DFT results

Task: estimate the HSE06 result for the (100) orthorhombic Ba3 Ca1 Sr2 surface in Cmmm (film 13.3 angstroms in thickness) (remark: doubtful).
Answer: electronic DOS in a window of about ±0.2 eV centered on the Fermi energy 1.014 states/eV per atom

Task: estimate the r²SCAN result for the (110) full-Heusler ScPd2Sn surface (film 9.2 angstroms in thickness).
Answer: vacuum work function 4.00 eV

Q: What does vdW-DF3-opt1 give for tetragonal Al8 Ni1 Sc2 in P4/mmm?
A: The electronic DOS in a window of about ±0.4 eV centered on the Fermi energy is 0.327 states/eV per atom.

Task: estimate the HSE06 result for Mg4NiO5 in C2/m.
Answer: maximum local spin moment 1.729 μ_B

Task: estimate the r²SCAN result for the (001) orthorhombic Co3 Ni1 Pd1 surface in Cmcm (film 8.1 angstroms in thickness).
Answer: calculated band gap 0.00 eV

Task: estimate the HSE06+D3 result for a sheet of TiSnPtS6 in R3 (2 layers) (remark: doubtful: the cells may differ in a second way, such as a distortion that only some of them made, so their differences needn't come from the stated change).
Answer: calculated band gap 1.75 eV

Task: estimate the PBEsol result for hexagonal Ca1 Ge1 Pt1 in P-62m.
Answer: average volume per atom 19.1 Å³/atom
As measured, Ca1 Ge1 Pt1 (Pnma) has a volume of 19.59 Å³/atom (diffraction).

Task: estimate the HSE06 result for the (11-20) surface of BaLaPd2Sb2 in P-3m1 (6.8 Å film).
Answer: vacuum work function 3.95 eV

Task: estimate the r2SCAN+D3(BJ)-ATM result for the (11-20) rhombohedral Ba1 F6 Mo1 surface in R-3m (film 3.7 angstroms in thickness).
Answer: maximum local spin moment 1.254 μ_B

Task: estimate the LDA result for monoclinic Pd8 Pt1 Zn2 in C2/m (remark: doubtful: it includes the strain energy of another functional's geometry).
Answer: ΔE_f -0.24 eV atom⁻¹

Q: What does r²SCAN give for a Ge_Si center (3-fold site) in monoclinic Cu4 Sc3 Si4 in C2/m (site fraction 1/12)?
A: The electronic DOS in a window of about ±0.4 eV centered on the Fermi energy is 0.236 states/eV per atom.

Q: What does PET-OMat-S (machine-learned potential) give for a Mo_Au center in fcc Au (site fraction 1/27)?
A: The energy of substitution is 1.42 eV.

Task: estimate the HSE06 result for a Nb_Si center (site 2 of 4) in triclinic O2 Si1 in P1 (site fraction 1/16).
Answer: calculated widest band gap in the vicinity of the Fermi level 4.049 eV, calculated occupied-unoccupied gap 2.714 eV, net magnetic moment of the simulation cell (spin only) 1 μ_B and maximum local spin moment 0.475 μ_B
Experimentally, undoped O2 Si1 (amorphous, fused silica) has a band gap of 9.0 eV (298 K).

Task: estimate the HSE06 result for Li substituting for As in Cu3AsS4 in I-42m (1 in 4) (remark: doubtful: it includes the strain energy of another functional's geometry).
Answer: energy of substitution 1.60 eV

Task: estimate the LDA result for a Re_Ta center in trirutile MgTa2O6 (site fraction 1/8).
Answer: net magnetic moment of the simulation cell (spin only) 1.999 μ_B and maximum local spin moment 1.401 μ_B

Q: What does PBEsol give for the (110) tetragonal Cr3 Si4 surface in I4/mmm (film 6.4 angstroms in thickness)?
A: The surface energy per unit area is 2.04 J/m².

Task: estimate the r2SCAN+D3(BJ) result for triclinic S5 Se3 Ta1 W3 in P1.
Answer: electronic DOS in a window of about ±0.4 eV centered on the Fermi energy 0.242 states/eV per atom

Q: What does r²SCAN give for S substituting for B in W2NiB2 in Immm (1 in 14)?
A: The energy of substitution is 3.35 eV.

Q: What does rVV10 give for a V_Ru^{×} center in tetragonal Pd1 Ru1 Zr4 in P4/mmm (24-atom supercell, elemental reference states) (remark: doubtful: it includes the strain energy of another functional's geometry)?
A: The formation energy E_f is 1.84 eV.

Q: What does r²SCAN give for Bi substituting for Se (site 1 of 2) in SnGe4Se2Te3 in R3m (1 in 8)?
A: The energy of substitution is 1.06 eV.

Task: estimate the r²SCAN result for the (100) tetragonal Al1 Cu3 Ni4 surface in I4/mmm (film 9.0 angstroms in thickness).
Answer: electronic DOS in a window of about ±0.2 eV centered on the Fermi energy 0.678 states/eV per atom

Q: What does r²SCAN give for the (11-20) trigonal Co3 Ni2 Pd1 surface in P3m1 (film 7.6 angstroms in thickness)?
A: The electronic DOS in a window of about ±0.2 eV centered on the Fermi energy is 0.853 states/eV per atom, the spin polarisation of the electronic states near the Fermi level is -63.78 % and the maximum local spin moment is 2.149 μ_B.

Q: What does PBEsol give for a Ca_i^{×} center in rhombohedral Ag3 Ca4 Rh1 in R-3m (32-atom host supercell)?
A: The electronic DOS in a window of about ±0.4 eV centered on the Fermi energy is 0.519 states/eV per atom.

Task: estimate the r2SCAN+D3(BJ) result for trigonal Mo2 S8 Ta1 V1 in P3m1.
Answer: maximum local spin moment 0.986 μ_B